Calculated properties

| formula | symmetry | case | method | remark | top optical phonon [cm⁻¹] | measured |
|---|---|---|---|---|---|---|
| AgAlPd2 | P4/mmm, tetragonal | - | PET-OMat-S (machine-learned potential) | without LO-TO splitting | 307 | - |
| CrHf2In | P4/mmm, tetragonal | - | r2SCAN | without LO-TO splitting | 217 | - |
| LuAu2In2 | I4/mmm | - | PET-OMat-S (machine-learned potential) | without LO-TO splitting | 175 | - |
| Ta4CuAu2 | Cmmm | on the lattice of Ta4CuNi2 | HSE06 | without LO-TO splitting | 372 | - |
| NiPt2Sc | P4/mmm, tetragonal | - | HSE06 | without LO-TO splitting | 250 | - |
| F3KLi2 | Immm, orthorhombic | - | PBEsol | without LO-TO splitting | 476 | - |
| BiTe4Tl3 | I4/mmm, tetragonal | - | PBEsol | without LO-TO splitting | 102 | - |
| CsCl-type HK | Pm-3m, cubic | (001) biaxial strain, ε = +2.4% | PET-OMat-S+D3(BJ) (machine-learned potential) | without LO-TO splitting | 406 | - |
| NbFe2In | Fm-3m | +2% biaxial strain in the (110) plane | PBEsol | without LO-TO splitting | 253 | - |
| ordered TaW0.5Mo0.5 | Fm-3m, cubic | - | HSE06 | without LO-TO splitting | 227 | - |
| CoNbTa | Fmmm, orthorhombic | - | SevenNet-l3i5 (machine-learned potential) | without LO-TO splitting | 253 | - |
| Bi2Se6Sr3 | R-3m, rhombohedral | -1.5% [1-100] uniaxial strain | rVV10 | without LO-TO splitting | 193 | - |
| AsTi | P-6m2, hexagonal | (0001) in-plane biaxial strain of -3%, no out-of-plane cell relaxation | r2SCAN | without LO-TO splitting | 291 | - |
| H5Rb2Y | I4mm, tetragonal | - | PBEsol | without LO-TO splitting | 1310 | - |
| ISbSr2 | R-3m, rhombohedral | - | PET-OMAD-S (machine-learned potential) | without LO-TO splitting | 131 | - |
| Ag4CaSb2 | R-3m, rhombohedral | - | r2SCAN | without LO-TO splitting | 162 | - |
| N2SSnY4 | P-6m2, hexagonal | - | PBEsol | without LO-TO splitting | 404 | - |
| CsSbTe2 | R-3m | - | PBEsol | without LO-TO splitting | 152 | - |
| Cd2InN | R-3m, rhombohedral | - | PBEsol | without LO-TO splitting | 351 | - |
| CdO8Sn3Zn | Cm, monoclinic | - | PBEsol | without LO-TO splitting | 648 | - |
| La2Rh | R-3m, rhombohedral | (0001) in-plane biaxial strain of -2.4%, no out-of-plane cell relaxation | PET-MAD-S 1.6 (machine-learned potential) | without LO-TO splitting | 141 | - |
| Ru5W | P-62m, hexagonal | - | r2SCAN | without LO-TO splitting | 241 | - |
| LaYS2 | R-3m | - | HSE06 | without LO-TO splitting | 282 | - |
| AlCaCuZn | R3m, rhombohedral | - | PET-MAD-S 1.6 (machine-learned potential) | without LO-TO splitting | 329 | - |
| LaAgO3 | R-3c | on the lattice of LaCuO3 | PBEsol | without LO-TO splitting | 795 | - |
| FeMoV2 | Fm-3m, cubic | - | MACE-MPA-0 (machine-learned potential) | without LO-TO splitting | 256 | - |
| C2Co4CuFeSc2 | I4/mmm, tetragonal | - | r2SCAN | without LO-TO splitting | 706 | - |
| LiInSnTe3Se | P1 | - | r2SCAN | without LO-TO splitting | 312 | - |
| Ca4F4SeTe | Cmmm, orthorhombic | (001) in-plane biaxial strain of +3%, no out-of-plane cell relaxation | PBEsol | without LO-TO splitting | 353 | - |
| pyrite-type O2Zn | - | (110) in-plane biaxial strain of +1%, no out-of-plane cell relaxation | r²SCAN+D4 | without LO-TO splitting | 875 | - |
| MgO3Si post-perovskite | - | - | HISS | without LO-TO splitting | 866 | MgO3Si (R-3): highest zone-centre phonon = 802 cm⁻¹ (powder, 293 K, Raman spectroscopy) |
| K2NiF4-type Ca2O4Si | - | applied [001]–[100] shear of +1.5% | rigid-ion Morse (force field) | without LO-TO splitting | 844 | - |